According to HSE06, rhombohedral Al1 Bi3 Ga4 P2 [R3m, rhombohedral] has a density of states within about 0.2 eV of the Fermi energy of 0.042 states/eV per atom.

According to HISS+SOC, tetragonal Hf1 Pt2 Si2 [I4/mmm, tetragonal] has a volume per atom of 15.7 Å^3/atom.

At the HSE06 level, V4FeW3 [Im-3m] (remark: without LO-TO splitting) shows a highest Γ-point phonon frequency of 332 cm⁻¹.

At the PBEsol level, orthorhombic Ba1 Cu1 O2 [Cmmm, orthorhombic] shows a volume per atom of 14.7 Å^3/atom.

According to r²SCAN, rhombohedral Al7 As4 P3 [R3m, rhombohedral] has a theoretical direct band gap of 2.544 eV.

According to PBEsol, tetragonal O6 Pb1 Sn1 Ti2 [I4mm, tetragonal] (remark: doubtful: two programs disagree under PBEsol) has a static dielectric constant ε_0 of 45.5.

According to PET-OMAD-S (machine-learned potential), B4 MgS (started as wurtzite) has a volume per atom of 22.5 Å^3/atom. Experimentally, MgS (Fm-3m) has a volume of 17.61 Å³/atom (diffraction).

At the PET-OMAD-S (machine-learned potential) level, L12 Pt3In [Pm-3m] (+1.6% biaxial strain in the (111) plane, other dimensions held) shows a min. optical phonon freq. at Γ (imag. as negative) of 97.05 cm⁻¹.

At the rev-vdW-DF2 level, MgNi2In [P4/mmm] shows a volume per atom of 14.6 Å^3/atom.

According to PBEsol, cubic N1 Ta1 Zr3 [Pm-3m, cubic] has a min. optical phonon freq. at Γ (imag. as negative) of 130.8 cm⁻¹.

According to LDA, orthorhombic Al1 Cu1 Ni1 [Cmcm, orthorhombic] (+2.4% biaxial strain in the (010) plane) has a density of states within about 0.2 eV of the Fermi energy of 0.300 states/eV per atom, a strain energy per atom of 11.18 meV/atom and an average in-plane stress (tensile positive) of 6.386 GPa.

At the LDA level, 4H-SiC (-2.4% biaxial strain in the (0001) plane) shows a strain energy per atom of 23.86 meV/atom and an average in-plane stress (tensile positive) of -16.28 GPa.